| Crystal | Space group | Case | Functional | Remark | Result | measured |
|---|---|---|---|---|---|---|
| RuW3Ta4 | Pmmm | neutral tantalum vacancy defect (Vac_Ta) (next to 8 W), relative to the pure elements, supercell of 32 atoms | r2SCAN+rVV10 | - | formation enthalpy 5.7 eV | - |
| Ge7Si5C2 | R3m | Ga substituting for Ge (site 7 of 7), 1 in 21 | SevenNet-l3i5 (machine-learned potential) | - | energy of substitution -0.1 eV | - |
| Nb2Ta4C5 | C2/m | chlorine-on-carbon substitution (Cl_C) (site 3 of 3), with 20% chlorine | r2SCAN+SOC | - | D(E) averaged from about 0.4 eV below to about 0.4 eV above E_F 0.415 states/eV per atom | - |
| rhombohedral BiFeO3 | R3c | P substituting for Bi, 1 in 8 | PBEsol+DMFT | - | largest paramagnetic-state d-shell local moment at long times 4.700 Bohr magnetons; largest instantaneous d-shell magnetic moment 4.727 Bohr magnetons | - |
| TiHfS2Se2 | Pm | atomically thin sheet, thickness of 2 layers | HSE06+D3 | - | energy of cleavage 0.3 J/m2 | - |
| D022 InPd3 | - | - | LDA (VWN) | - | D(E) averaged from about 0.4 eV below to about 0.4 eV above E_F 0.590 states/eV per atom | - |
| (100)-oriented ZnNi2Co surface | I4/mmm | slab thickness = 3.5 Å | r2SCAN+rVV10 | - | theoretical bandgap energy 0.0 eV | - |
| AgMg2F5 | Cmcm | bromine-on-fluorine substitution (Br_F) (site 3 of 3), 1/30 substitution | HSE | - | lattice constant a 3.895 angstrom; lattice parameter b 10.41 angstrom; c-axis lattice parameter 10.35 angstrom; average distance from the dopant site to its 2 nearest neighbors 2.517 angstrom; per-atom volume change ΔV/V_0 3.261 % | - |
| AuCoIr2La6 | R3 | palladium-on-gold substitution (Pd_Au), 1/4 substitution | GGA-PBEsol | - | energy of substitution -0.1 eV | - |
| Bi2Mn2Ca | P-3m1 | - | HSE | - | theoretical widest gap in the density of states around E_F 0.989 eV; theoretical energy gap between occupied and unoccupied states 0.989 eV; largest local magnetic moment (spin contribution) 4.639 Bohr magnetons | ordered moment 3.85 μB (for Mn, at 5 K, by neutron diffraction, on a powder) |
| PtFe2Mn | I4/mmm | nickel-on-iron substitution (Ni_Fe), 1/18 substitution | r²SCAN | not the ground state | D(E) averaged from about 0.4 eV below to about 0.4 eV above E_F 0.699 states/eV per atom; spin polarization near E_F -48.93 %; net spin magnetization integrated over the cell 87.22 Bohr magnetons; largest local magnetic moment (spin contribution) 3.748 Bohr magnetons | - |
| alpha-arsenic(III) telluride | - | zirconium-on-tellurium substitution (Zr_Te) (site 1 of 3), 1/18 substitution | rVV10 | doubtful | energy of substitution 0.0 eV | - |
| (11-20)-oriented AlCoLa2O6 surface | R-3 | slab thickness = 8.0 Å | BLYP | - | EA 4.3 eV | - |
| (110)-oriented ZnIrMnTi surface | F-43m | slab thickness = 8.5 Å | r2SCAN+rVV10 | doubtful | γ_surf 2.1 J/m2 | - |
| La2PtAl6Si4 | R-3m | - | GGA-PBEsol | - | D(E) averaged from about 0.4 eV below to about 0.4 eV above E_F 0.298 states/eV per atom | - |
| MoNbV2S8 | Imm2 | titanium-on-vanadium substitution (Ti_V), 1/4 substitution | r2SCAN+D3(BJ) | doubtful: it includes the strain energy of another functional's geometry | energy of substitution -0.8 eV | - |